DFT results

Crystal & Symmetry & Case & Method & Remark & Result & experimental value \\
\hline
In5AlP4Sb2 & P3m1 & +1.5% uniaxial strain along [1-100] & GAM & - & lowest optical-branch frequency at the BZ center (negative for an imaginary mode) 26.23 cm^-1 & - \\
Pb3Sn2SeTe4 & I4mm & - & MS-B86bl & - & conduction-band effective mass 0.71 m_e & - \\
YTeBr & P4/nmm & - & vdW-DF-cx & - & average volume per atom 27 A^3/atom & - \\
MnP-type PtGe & Pnma & under biaxial strain of +1.5% in the (100) plane & r²SCAN+SOC & - & calculated band gap 0.0 eV & unstrained PtGe (B31, Pnma): band gap 0 eV (a metal, no gap) \\
Ta3MoV2C6 & P4mm & - & r²SCAN+SOC & - & mean density of states in a window of roughly ±0.4 eV centred on EF 0.467 states/eV per atom & - \\
Hf4CoAg & P4/mmm & - & optPBE-vdW & - & magnetic moment per atom 0.1 Bohr magnetons per atom & - \\
CuGePTe & R3m & - & GGA-PBEsol & - & elastic stiffness c13 47.78 GPa; elastic stiffness c33 120.4 GPa; elastic stiffness c44 28.41 GPa; isotropic Poisson ratio (VRH) 0.399 & - \\
A15 Nb3Pt & Pm-3n & - & GGA-PBEsol & - & ΔEf -0.4 eV atom⁻¹ & - \\
GaAl4P4N & P1 & - & DFT-LDA & doubtful: it includes the strain energy of another functional's geometry & GaAl4P5–GaAl4N5 mixing energy (I-4 endmembers as reference) 84.53 meV/atom & - \\
YAl2 & P6/mmm & - & MS-B86bl & - & mean density of states in a window of roughly ±0.2 eV centred on EF 0.409 states/eV per atom; average band velocity magnitude at EF 5.948 10⁵ m/s & - \\
K2YInO4 & P2/m & - & r²SCAN+D3(BJ) & without LO-TO splitting & highest Γ-point phonon frequency 517 cm^-1 & - \\
ZrSn2S5Se & P3m1 & - & DFT-LDA & - & calculated band gap 0.6 eV & - \\
Rb2CdF2Cl2 & I4/mmm & - & GGA-PBEsol & - & conduction-band effective mass 0.46 m_e & - \\
BaLa & P-6m2 & - & PET-OMat-S (machine-learned potential) & without LO-TO splitting & highest Γ-point phonon frequency 82 cm^-1 & - \\
ZrMoSe3Te & P3m1 & at 4 GPa & r²SCAN+rVV10 & - & a 3.442 Å; c 12.91 Å; density ρ 6.915 g cm⁻³; mean distance to the closest neighbouring atom 2.627 Å; shortest bond length from Mo to its first coordination sphere 2.552 Å; longest center-to-vertex distance in the Mo coordination polyhedron 2.553 Å & - \\
CsSnBr3 & R-3c & - & r²SCAN & - & highest Γ-point phonon frequency of the simulation cell 153.2 cm^-1 & - \\
In2AlP2As & Cm & at a pressure of 1.5 GPa & HSE & - & calculated lowest direct band-gap energy E_dir 1.747 eV & - \\
CdSe & P21/m & at a pressure of 1.5 GPa & PET-MAD-S 1.6 (machine-learned potential) & without LO-TO splitting & highest Γ-point phonon frequency 238 cm^-1 & - \\
TiRu2Ge & P4/mmm & - & GAM & - & lowest optical-branch frequency at the BZ center (negative for an imaginary mode) 178.8 cm^-1 & - \\
NiAlSb & F-43m & - & HISS & - & elastic stiffness c44 59.33 GPa; isotropic Poisson ratio (VRH) 0.317; longitudinal wave speed cL in a polycrystal 5.317 km s⁻¹; transverse wave speed cT in a polycrystalline solid 2.755 km s⁻¹; θD from the mean sound velocity 358.5 K & - \\
Ti3Al & P63/mmc & - & MS-PBEl & - & ΔEf -0.3 eV atom⁻¹ & formation enthalpy -100 kJ/mol \\
Sr3SnO4 & Amm2 & - & DFT-LDA & - & orientationally averaged effective hole mass (harmonic average) 0.506 m_e & - \\
MgZnSe2 & I-42d & - & SCAN+rVV10 & - & average volume per atom 24 A^3/atom & - \\
InGa2AlSb4 & R3m & - & r²SCAN+D3(BJ)-ATM & doubtful: it includes the strain energy of another functional's geometry & ΔEf -0.2 eV atom⁻¹ & - \\